Simulation summary

| Crystal | Space group | System | Method | Remark | Result | measured |
|---|---|---|---|---|---|---|
| VTeF2 | #123 | lattice fixed to that of TaTeF2 | GGA-PBEsol | - | electronic density of states near the Fermi level (within about 0.2 eV) 0.844 states/eV per atom; average band velocity magnitude at EF 2.267 10⁵ m/s; spin polarisation in the vicinity of the Fermi level 78.77 %; largest on-site spin moment 1.588 μB | - |
| CdI2-type stannic selenide | - | under 8 GPa pressure | PBE+D3(BJ) | - | a-axis lattice constant 3.744 Å; lattice parameter c 5.417 Å; density 6.986 g/cc; average nearest-neighbor distance 2.680 Å; minimum distance from Se to its nearest neighbors 2.680 Å; maximum first-shell bond length around selenium 2.680 Å | SnSe2 (P-3m1) at ambient pressure: a = 3.811, c = 6.136 Å (diffraction); SnSe2 (trigonal, P-3m1) at ambient pressure: density 6.01 g/cm³ |
| Hf2Ti2VN5 | #139 | under 8 GPa pressure | PET-OMat-S (machine-learned potential) | - | mean atomic volume 10 Å3/atom | - |
| β-indium(II) selenide | - | under biaxial strain of +0.8% in the (0001) plane | r²SCAN+D4 | without LO-TO splitting | ω_max(Γ) 224 cm⁻¹ | unstrained InSe (P63/mmc): highest zone-centre phonon 227 cm⁻¹ (micro-Raman at room temperature) |
| ordered Si0.5Ge0.5 | #44 | under biaxial strain of -1.5% in the (100) plane | Tersoff (force field) | - | mean atomic volume 21 Å3/atom | - |
| TiGe | #216 | lattice fixed to that of SnGe | GGA-PBEsol | - | bulk modulus B 30 GPa | - |
| TiTaSi2 | R-3m | - | GGA-PBE | - | electronic density of states near the Fermi level (within about 0.2 eV) 0.615 states/eV per atom; average band velocity magnitude at EF 4.012 10⁵ m/s; GH 46.92 GPa; modulus of elasticity (Hill average) 126.1 GPa; elastic stiffness constant C11 199.6 GPa; elastic stiffness constant C12 83.69 GPa | - |
| Ta5VC2N4 | Cm | - | PET-OMat-S (machine-learned potential) | without LO-TO splitting | ω_max(Γ) 749 cm⁻¹ | - |
| MnFeB8 | #12 | - | GGA-PBE | - | density 4.458 g/cc; average nearest-neighbor distance 1.770 Å; a-axis lattice constant 7.026 Å; lattice constant b 3.012 Å; lattice parameter c 7.026 Å; β (conventional cell) 98.69 ° | - |
| InGa5P6 | Cm | - | PBEsol+D3(BJ) | - | theoretical minimum direct band gap 1.018 eV | - |
| Fe7Co | #10 | - | GGA-PBE | - | magnetization M 2.3 μB per atom | - |
| Cu12Sn2SiGe | #42 | under biaxial strain of -2% in the (010) plane | MACE-MPA-0 (machine-learned potential) | - | strain-induced change in total energy 3.965 meV atom⁻¹; mean in-plane normal stress in the tension-positive convention -2.210 GPa | - |
| Mo3Ru3Ge2Si | #174 | - | PET-OMat-S (machine-learned potential) | - | GH 78.56 GPa; modulus of elasticity (Hill average) 211.2 GPa; elastic stiffness constant C11 336.9 GPa; elastic stiffness constant C12 177.0 GPa; elastic stiffness constant C13 171.6 GPa; elastic stiffness constant C33 316.6 GPa | - |
| beta-gallium mononitride | - | - | PET-OMat-S+D3(BJ) (machine-learned potential) | without LO-TO splitting | ω_max(Γ) 529 cm⁻¹ | highest zone-centre phonon 552 cm⁻¹ |
| ordered Ge0.625Si0.375 | #8 | under biaxial strain of +3% in the (001) plane | r²SCAN | - | mean in-plane normal stress in the tension-positive convention 4.790 GPa | - |
| TiCoPtAl | P4mm | - | SevenNet-l3i5 (machine-learned potential) | without LO-TO splitting | ω_max(Γ) 372 cm⁻¹ | - |
| MgSn2O5 | #63 | - | GGA-PBEsol | - | density 5.412 g/cc; average nearest-neighbor distance 2.022 Å; a-axis lattice constant 3.955 Å; lattice constant b 10.37 Å; lattice parameter c 10.22 Å; average Sn-site bond length (6 nearest neighbors) 2.087 Å | - |
| A-type yttrium sesquioxide | #164 | under 2.5 GPa pressure | PBE0 | - | theoretical band-gap energy 6.5 eV | Y2O3 (Ia-3) at ambient pressure: band gap 5.6 eV (approximate value) |
| nickel monosilicide | #59 | - | PET-MAD-S 1.6 (machine-learned potential) | - | wavenumber of the lowest-lying optical phonon at the Brillouin zone centre (negative if imaginary) 181.5 cm⁻¹ | - |
| cubic perovskite barium metatitanate | - | under uniaxial strain of -1% in the [001] direction | MACE-MPA-0 (machine-learned potential) | - | mean atomic volume 13 Å3/atom | unstrained BaTiO3 (Pm-3m): volume 12.86 Å³/atom (diffraction) |
| Sn3PtS8 | #166 | - | RPBE | doubtful: it includes the strain energy of another functional's geometry | E_f -0.3 eV/atom | - |
| K6MnSe4 | #186 | spins antiparallel between neighbouring (0001) planes | GGA-PBEsol | - | theoretical minimum direct band gap 1.351 eV | - |
| alpha-manganese monoarsenide | - | - | LAK | - | electronic density of states near the Fermi level (within about 0.2 eV) 0.416 states/eV per atom; average band velocity magnitude at EF 5.707 10⁵ m/s; spin polarisation in the vicinity of the Fermi level 7.22 %; largest on-site spin moment 3.641 μB | ordered moment 3.3 μB (for Mn, at 4 K, by neutron diffraction) |
| Mn2ZrTiO6 | R3 | +0.75% biaxial strain in the (0001) plane | LAK | - | largest on-site spin moment 4.437 μB | - |
| InBAsSb | R3m | - | GGA-PBE | - | electronic density of states near the Fermi level (within about 0.2 eV) 0.353 states/eV per atom; average band velocity magnitude at EF 8.657 10⁵ m/s | - |
| In3GaTe4 | I422 | +2.25% biaxial strain in the (001) plane | PET-MAD-S 1.6 (machine-learned potential) | - | mean atomic volume 33 Å3/atom | - |
| ZnGeN2 | P3m1 | - | GGA-PBEsol | without LO-TO splitting | ω_max(Γ) 776 cm⁻¹ | ZnGeN2 (Pna21): highest zone-centre phonon 785.9 cm⁻¹ (single crystal, polarized micro-Raman) |
| Pt3Au | #221 | - | GGA-PBEsol | - | mean atomic volume 15 Å3/atom | - |
| TiNbGe2Si2 | C2 | -0.5% uniaxial strain along [100] | GGA-PBEsol | - | electronic density of states near the Fermi level (within about 0.2 eV) 0.274 states/eV per atom; strain-induced change in total energy 0.370 meV atom⁻¹; uniaxial stress (tension positive) -1.536 GPa | - |
| CdHg4ZnS6 | #8 | - | r²SCAN | - | mean atomic volume 25 Å3/atom | - |
| IrPt3Si4 | Pm | - | LDA | doubtful: it includes the strain energy of another functional's geometry | E_f -0.7 eV/atom | - |
| cubic barium zirconium oxide | - | under uniaxial strain of -1.6% in the [110] direction | GGA-PBEsol | doubtful | hole effective mass (harmonic mean over directions) 1.160 mₑ | - |